First-principles data

According to MACE-MPA-0 (machine-learned potential), ScYO3 (R-3c, rhombohedral) has an average volume per atom of 14.6 Å³ per atom.
According to PET-OMAD-S (machine-learned potential), wurtzite gallium antimonide (P63mc, hexagonal) has an average volume per atom of 28.5 Å³ per atom.
According to MACE-MPA-0 (machine-learned potential), Hf3SiO8 (C2/m, monoclinic) ((010) plane strained biaxially by +1%) has an average volume per atom of 11.6 Å³ per atom.
According to MACE-MPA-0 (machine-learned potential), GaAlO3 (Cm) (-1.6% biaxial strain in the (100) plane) has an average volume per atom of 10.1 Å³ per atom.
According to PET-MAD-S 1.6 (machine-learned potential), ordered Mg0.5Cd0.5Sn0.5Ge0.5O3 (R3, rhombohedral) (-1% uniaxial deformation along [1-100]) has an average volume per atom of 10.9 Å³ per atom.
At the GFN1-xTB (tight binding) level, Al3PAs2 (P3m1, trigonal) ((0001) plane strained biaxially by -0.5%) shows an average volume per atom of 21.4 Å³ per atom.
According to PBE, TiNiSi (F-43m, cubic) has an average volume per atom of 14.5 Å³ per atom. In the lab, TiNiSi (Pnma) shows a volume of 13.19 Å³/atom (diffraction).
According to LDA, B2 CoFe (Pm-3m) has an average volume per atom of 10.5 Å³ per atom. When it is measured, the volume is 11.66 Å³/atom (diffraction).
At the PBEsol level, Ga2InP2As (P3m1, trigonal) (at 6 GPa) shows an average volume per atom of 21.1 Å³ per atom.
At the RPBE level, rutile stannic oxide (P42/mnm, tetragonal) shows an average volume per atom of 12.9 Å³ per atom. Experimentally, it has a volume of 11.97 Å³/atom (diffraction).
At the PBEsol level, RbCu4Te3 (P4/mmm) (+1.5% biaxial strain in the (001) plane) shows an average volume per atom of 23.2 Å³ per atom.
At the PBE level, tetragonal potassium hexachlorostannate(IV) (+1.5% uniaxial deformation along [001]) shows an average volume per atom of 30.3 Å³ per atom. Experimentally, unstrained K2SnCl6 (P4/mnc) has a volume of 27.61 Å³/atom (diffraction).